We ran DFT-r2SCAN on Mn3Al intermetallic in Fm-3m, No. 225 and found that its modulus of elasticity in shear is 42 GPa and its modulus of elasticity in tension is 109 GPa.

When Ac3Au3As4 in I-43d is calculated with r2SCAN+rVV10, the V/N is 25 Å³/atom.

When NiMnTe (nickel manganese telluride) in P4/nmm, No. 129 is calculated with the learned potential PET-OMATPES, at its own relaxed structure and not DFT's, the V0 (MLIP-relaxed structure) is 17.67 Å³/atom, the formation energy ΔEf with structures relaxed and evaluated by a machine-learned interatomic potential is -0.249 eV atom⁻¹ and the energy relative to competing phases from a machine-learning potential at its own optimized geometries is 178 meV per atom.

When MnV3O6 (manganese vanadium oxide) in P1, No. 1 is calculated with r2SCAN+U, the net spin moment is 0.0 μB/atom.

We ran DFT-r2SCAN on V2MoRe intermetallic in Fm-3m, No. 225 and found that its mass density is 11.38 g/cm3, its cohesion energy is 5.95 eV atom⁻¹ and its density of states at the Fermi level is 0.46 per eV per atom.

We ran DFT-r2SCAN on LiLa2FeO6 (lithium lanthanum iron oxide) in C2/m, No. 12 and found that its net spin moment is 0.0 μB/atom.

We ran r2SCAN+rVV10 on CsTaSe5 (cesium tantalum selenide) in Cmc2_1, No. 36 and found that its E_form is -0.7 eV atom⁻¹.

We ran DFT-r2SCAN on MnSc2Se4 in Fd-3m and found that its V/N is 25 Å³/atom.

When KNiMnS2 (potassium nickel manganese sulfide) in P4/nmm, No. 129 is calculated with DFT-r2SCAN, the mass density is 3.67 g/cm3, the energy above the convex hull of competing phases is 153 meV per atom, the cohesion energy is 3.82 eV atom⁻¹ and the density of states at the Fermi level is 0.55 per eV per atom.

We ran DFT-r2SCAN on KMg2PS in P3m1, No. 156 and found that its E_form is -1.2 eV atom⁻¹.

When IrBi2 intermetallic in P2_1/c, No. 14 is calculated with r2SCAN+rVV10, the E_form is -0.1 eV atom⁻¹.

When cobalt iodide in I-42d, No. 122 is calculated with r2SCAN+U+rVV10, the largest altermagnetic band splitting is 0.19 eV and the E(lowest non-altermagnetic order) − E(lowest altermagnetic order) is 7.2 meV per magnetic atom.

When MgMoBe4 intermetallic in F-43m, No. 216 is calculated with DFT-r2SCAN, the V/N is 11 Å³/atom.

When TlFePdF6 (thallium iron palladium fluoride) in Pmmm, No. 47 is calculated with r2SCAN+U, the V/N is 16 Å³/atom.

When VMo2S4 (vanadium molybdenum sulfide) in C2/m, No. 12 is calculated with DFT-PBE, the net spin moment is 0.0 μB/atom.

We ran r2SCANh on Na2MgPdH4 (sodium magnesium palladium hydride) in P4/mmm, No. 123 and found that its V/N is 13 Å³/atom.

We ran DFT-r2SCAN on tetragonal magnesium cobalt hydride and found that its mass density is 2.93 g/cm3, its energy above the convex hull of competing phases is -66 meV per atom and its cohesion energy is 2.78 eV atom⁻¹. In the lab, it shows a density of 2.882 g/cm³.

We ran DFT-HSE06 on lithium bismuthide in R3m, No. 160 and found that its calculated direct gap Eg^dir is 1.22 eV.

We ran r2SCAN+rVV10 on bismuth selenoiodide in P3m1, No. 156 and found that its E_form is -0.5 eV atom⁻¹. Experimentally, BiSeI (Pnma) has a formation enthalpy of -102.4 kJ/mol, or -0.3538 eV/atom (powder, 298 K, EMF with an ionic-liquid electrolyte).

When α-tin monoxide is calculated with r2SCAN+rVV10, the mass density is 6.52 g/cm3, the energy above the convex hull of competing phases is 39 meV per atom and the cohesion energy is 4.58 eV atom⁻¹. As measured, it has a density of 6.45 g/cm³ (tetragonal, 298 K) and a cohesive energy of 837.1 kJ/mol, or 4.338 eV per atom (standard enthalpy of atomisation at 298 K).

We ran DFT-HSE06 on Sr2MgO2Br2 in I4/mmm, No. 139 and found that its calculated direct gap Eg^dir is 5.64 eV.

When CuWPN4 in I-4 is calculated with DFT-PBE, the mass density is 6.30 g/cm3, the energy above the convex hull of competing phases is 162 meV per atom and the cohesion energy is 5.31 eV atom⁻¹.

We ran DFT-r2SCAN on Mn2Fe2Ge (manganese iron germanide) in P4/nmm, No. 129 and found that its E_form is 0.0 eV atom⁻¹.

We ran r2SCAN+U on Fr3Ni2Cl7 (francium nickel chloride) in Cmmm, No. 65 and found that its mass density is 4.59 g/cm3 and its energy above the convex hull of competing phases is 21 meV per atom.